First-principles data

formula	space group	case	method	remark	result	experimental value
Bi2VAsO8	I-4	-	DFT (PBEsol)	-	mean electron mass 2.25 electron masses	-
AlB5N6	P-62m	+1.5% biaxial strain in the (0001) plane	PBE+D3(BJ)	-	calculated band gap 3.2 eV	-
PbS2Zn	P-6m2	-	optB88-vdW	doubtful	mean electron mass 0.21 electron masses	-
zinc-blende GaSb	F-43m	-	r2SCAN meta-GGA	-	shear modulus (Hill average) 31.87 GPa; Young's modulus (Hill average) 79.39 GPa; elastic constant C11 83.33 GPa; elastic constant C12 36.37 GPa; elastic constant C44 39.10 GPa; Poisson's ratio (Hill average) 0.246	shear modulus 34.2 GPa (isotropic average of measured elastic constants), Young's modulus 88 GPa (zincblende, isotropic polycrystal average), C11 88.39 GPa (single crystal, 298 K), C12 40.4 GPa (ZnS type, single crystal, adiabatic), C44 43.22 GPa (single crystal, 300 K), Poisson's ratio 0.3 (sphalerite)